Calculated properties

When trigonal Y2Pt4MgGa (P-3m1) is calculated with r2SCAN, the density is 11.50 g/cm³, the mean distance to the nearest neighbour is 2.723 Å, the lattice constant a is 4.390 Å, the lattice constant c is 9.104 Å and the mean distance from the Mg site to its 6 nearest neighbours is 2.666 Å.

We ran GAM on orthorhombic Cs2AuBi (Cmcm) (-3% (100) biaxial strain) and found that its calculated band gap is 0.78 eV.

When RbBiS2 (R3m) is calculated with r2SCAN, the shear modulus (Hill average) is 22.31 GPa, the Young's modulus (Hill average) is 56.65 GPa, the elastic constant C11 is 71.50 GPa, the elastic constant C12 is 27.20 GPa and the elastic constant C13 is 23.99 GPa.

We ran WC on Cd2SSe (P4/mmm) and found that its density of states within about 0.2 eV of the Fermi level is 0.218 states/eV per atom and its mean Fermi velocity is 3.186 10⁵ m/s.

We ran HSE06 on trigonal Sr3Ga3Si2SbO14 (P321) (same cell size and shape as Ba3Ga3Si2SbO14) and found that its calculated band gap is 4.98 eV.

When monoclinic BaCuSnF6 (C2) is calculated with r2SCAN, the density is 4.444 g/cm³, the mean distance to the nearest neighbour is 2.060 Å, the lattice constant a is 5.883 Å, the lattice constant b is 10.60 Å, the lattice constant c is 5.200 Å and the β of the conventional cell is 91.49 °.

We ran r2SCAN on monoclinic SrCoAl2 (P21/m) and found that its volume is 20.8 Å³ per atom.

We ran PBEsol on monoclinic Fe7Sn7F34 (C2/m) (same cell size and shape as Fe7Pb7F34) and found that its largest spin moment on one atom is 3.941 μB.

When CaCu5-type YCo5 (uniaxial ε_[11-20] = +2%, ε_⊥ = 0) is calculated with PBEsol, the density of states within about 0.2 eV of the Fermi level is 1.594 states/eV per atom, the spin polarisation near the Fermi level is -77.82 %, the largest spin moment on one atom is 1.490 μB and the uniaxial stress, positive in tension is 4.281 GPa. In experiments on unstrained YCo5 (P6/mmm), the ordered moment is 1.77 μB (for Co, polarized neutron diffraction).

When Co2Se3 (P21/m) (-0.5% uniaxial strain along [001]) is calculated with r2SCAN, the lattice constant a is 6.137 Å, the lattice constant b is 3.499 Å, the lattice constant c is 8.239 Å, the density is 6.834 g/cm³, the mean distance to the nearest neighbour is 2.347 Å and the shortest distance from Co to its first shell of neighbours is 2.325 Å.

When rhombohedral BaLi2Ga (R-3m) (same cell size and shape as BaCu2Ga) is calculated with optB86b-vdW, the density of states within about 0.2 eV of the Fermi level is 0.636 states/eV per atom and the mean Fermi velocity is 4.258 10⁵ m/s.

We ran HSE06 on rhombohedral MgLa2SiSe6 (R-3) and found that its calculated band gap is 1.25 eV.

We ran optB88-vdW on LuInCr2O8 (P-3m1) and found that its calculated smallest direct gap is 1.626 eV.

We ran PBEsol on orthorhombic Fe5PdNi6 (Immm) and found that its energy of formation is -0.04 eV per atom.

We ran optB88-vdW+U+SOC on LaFeO3 (Imma) and found that its net moment is 1.00 μB per atom. In experiments on LaFeO3 (orthorhombic perovskite, Pnma), the saturation moment per atom is 0.0088 μB (single crystal, in a saturating field, weak ferromagnetic moment of canted antiferromagnet, bulk).

We ran rVV10 on rhombohedral technetium hexafluoride (R-3) and found that its volume is 13.6 Å³ per atom.

When orthorhombic gallium antimonide (Cmcm) is calculated with PET-MAD-S 1.6 (machine-learned potential), the volume is 23.9 Å³ per atom.

We ran TM on monoclinic La6As2SbBi3 (C2/m) (+2% (010) biaxial strain) and found that its density of states within about 0.4 eV of the Fermi level is 0.227 states/eV per atom.

We ran r²SCAN+D3(BJ) on hexagonal tungsten diselenide (P-6m2) (-1.5% (0001) biaxial strain) and found that its calculated band gap is 1.25 eV. Experiment gives unstrained WSe2 (phase not stated) a band gap of 1.2 eV (multilayer, approximate).

We ran HSE06 on cubic NbRu4Al (F-43m) and found that its calculated band gap is 0.00 eV.

We ran r2SCAN on tetragonal Pt4In3Ga (I4/mmm) and found that its calculated band gap is 0.00 eV.

When ilmenite-type magnesium metasilicate (+3% (11-20) biaxial strain) is calculated with HSE06, the calculated band gap is 7.53 eV. Experimentally, unstrained MgSiO3 (enstatite, Pbca) has a band gap of 8.8 eV (300 K, normal-incidence specular reflectance).

We ran PBEsol on monoclinic K2SnSeTe (P21/m) (remark: doubtful) and found that its onset of strong absorption (10 per μm) is 1.498 eV and its reflectance at 589 nm is 23.17 %.

We ran HSE06 on hexagonal aluminum diboride (P6/mmm) (+1% [1-100] uniaxial strain) and found that its density of states within about 0.2 eV of the Fermi level is 0.106 states/eV per atom, its energy relative to the unstrained cell is 1.490 meV/atom and its uniaxial stress, positive in tension is 5.909 GPa.

We ran r2SCAN on rhombohedral Cd2AuZn3 (R-3m) (+2% (0001) biaxial strain) and found that its lattice constant a is 5.422 Å, its lattice constant c is 12.42 Å, its density is 9.740 g/cm³, its mean distance to the nearest neighbour is 2.739 Å, its shortest distance from Cd to its first shell of neighbours is 3.029 Å and its longest distance from Cd to its first shell of neighbours is 3.301 Å.

We ran HSE12 on tetragonal Rh4Cu2In2BC (I4/mmm) and found that its calculated band gap is 0.00 eV.

We ran PET-OMat-S (machine-learned potential) on NaLi2Y3S6 (C2/m) (remark: without LO-TO splitting) and found that its top optical phonon is 283 cm⁻¹.

When GaBP2 (P3m1) is calculated with LDA, the calculated band gap is 0.00 eV.

When a two-dimensional crystal of SnSeTe is calculated with r2SCAN, the work function is 5.57 eV.

We ran PET-OMat-S (machine-learned potential) on trigonal ZnMg5Se4Te2 (P3m1) and found that its volume is 28.7 Å³ per atom.

We ran PBEsol on hexagonal Au2Sn3 (P63/mmc) and found that its volume is 23.8 Å³ per atom.

We ran WC on Hf3ZrC2 (Pm) (-1% uniaxial strain along [010]) and found that its density of states within about 0.2 eV of the Fermi level is 0.522 states/eV per atom.